Volume, by material and method

### CLYC (Cs2LiYCl6)
| source | value | notes |
|---|---|---|
| DFT (PBE) | 29.88 Å³/atom | calculated |
| DFT (PBEsol) | 27.77 Å³/atom | calculated |
| HSE06 hybrid DFT | 29.34 Å³/atom | calculated |
| PET-MAD-S 1.6 (machine-learned potential) | 28.89 Å³/atom | calculated |
| r2SCAN meta-GGA | 28.87 Å³/atom | calculated |
| PET-OMAD-S+D3(BJ) (machine-learned potential) | 26.34 Å³/atom | calculated |
| PBE0 | 29.29 Å³/atom | calculated |
| DFT-LDA | 25.97 Å³/atom | calculated |
| expt. | 28.82 Å³/atom | diffraction |

### Zn2(C2H8N2)(HPO3)2 (P21/c)
| source | value | notes |
|---|---|---|
| r2SCAN meta-GGA | 10.22 Å³/atom | calculated |
| r2SCAN+rVV10 | 9.89 Å³/atom | calculated |
| expt. | 10.21 Å³/atom | 298 K, diffraction |
| expt. | 10.58 Å³/atom | 293 K, diffraction |

### NaFe3(SO4)2(OH)6 (R-3m)
| source | value | notes |
|---|---|---|
| r2SCAN+rVV10 | 9.61 Å³/atom | calculated |
| r2SCAN meta-GGA | 9.81 Å³/atom | calculated |
| expt. | 9.81 Å³/atom | 220 K, diffraction |
| expt. | 9.86 Å³/atom | diffraction |

### Sr3UO2(TeO3)4 (C2/c)
| source | value | notes |
|---|---|---|
| r2SCAN meta-GGA | 17.59 Å³/atom | calculated |
| expt. | 17.24 Å³/atom | 193 K, diffraction |

### CsSi (P-43n)
| source | value | notes |
|---|---|---|
| r2SCAN+rVV10 | 38.02 Å³/atom | calculated |
| r2SCAN meta-GGA | 39.43 Å³/atom | calculated |
| expt. | 38.53 Å³/atom | 293 K, diffraction |

### monoclinic SrBiO3
| source | value | notes |
|---|---|---|
| r2SCAN meta-GGA | 15.5 Å³/atom | calculated |
| r2SCANh | 15.34 Å³/atom | calculated |
| HSEsol | 14.97 Å³/atom | calculated |
| MACE-MPA-0 (machine-learned potential) | 16 Å³/atom | calculated |
| HSE06 hybrid DFT | 15.36 Å³/atom | calculated |
| DFT (PBE) | 15.96 Å³/atom | calculated |
| DFT (PBEsol) | 15.4 Å³/atom | calculated |
| r2SCAN+D3 | 15.32 Å³/atom | calculated |
| expt. | 15.38 Å³/atom | diffraction |

### CeNi2Sn2 (I4/mmm)
| source | value | notes |
|---|---|---|
| r2SCAN meta-GGA | 20.43 Å³/atom | calculated |
| expt. | 19.95 Å³/atom | diffraction |

### RbGdTe4 (P4/nbm)
| source | value | notes |
|---|---|---|
| DFT (PBE) | 36.81 Å³/atom | calculated |
| r2SCAN meta-GGA | 36.38 Å³/atom | calculated |
| r2SCAN+rVV10 | 35.36 Å³/atom | calculated |
| SevenNet-0 (machine-learned potential) | 36.99 Å³/atom | calculated |
| DFT (PBEsol) | 34.59 Å³/atom | calculated |
| expt. | 35.29 Å³/atom | diffraction |

### C8H8Cl2CuNO2 (P-1)
| source | value | notes |
|---|---|---|
| r2SCAN+rVV10 | 10.78 Å³/atom | calculated |
| expt. | 11.33 Å³/atom | 296 K, diffraction |
| expt. | 11.24 Å³/atom | 296 K, diffraction |

### C6H8F5NS (P-1)
| source | value | notes |
|---|---|---|
| r2SCAN+rVV10 | 9.74 Å³/atom | calculated |
| expt. | 10.81 Å³/atom | 153 K, diffraction |

### C4H12GaNO (P21/c)
| source | value | notes |
|---|---|---|
| r2SCAN+rVV10 | 8.59 Å³/atom | calculated |
| expt. | 9.16 Å³/atom | 153 K, diffraction |

### K3PdH3 (P42/mnm)
| source | value | notes |
|---|---|---|
| r2SCAN meta-GGA | 21.15 Å³/atom | calculated |
| expt. | 21.54 Å³/atom | diffraction |